First-principles data

rhombohedral SrGeF in #166 by HSE -> computed Eg^dir 1.113 eV
trigonal ZrSn2PtS8 in #156, +1% [1-100] uniaxial strain by r2SCAN+rVV10 -> atomic volume 21.9 Å3/atom
rhombohedral Ag6Pd in #148 by GGA-PBEsol -> lowest optical-branch frequency at the BZ center (negative for an imaginary mode) 97.66 cm-1
monoclinic Mg2Sb2O7 in #12 by GGA-PBEsol -> bulk modulus 90 GPa
cubic YDS in #227, ε = +1% along [110], all other strain components zero by r²SCAN -> computed band gap 5.50 eV
orthorhombic Ru3PtPdNi7 in #47 by SevenNet-l3i5 (machine-learned potential) -> formation energy 0.12 eV atom⁻¹
tetragonal RuGa2 in #123 by HSE (remark: doubtful: it includes the strain energy of another functional's geometry) -> formation energy -0.35 eV atom⁻¹; vs expt.: RuGa2 (Fddd): formation enthalpy -0.4249 eV/atom (powder, high-temperature direct synthesis calorimetry)
cubic SrAlBr6 in #225 by r2SCAN-L -> atomic volume 41.0 Å3/atom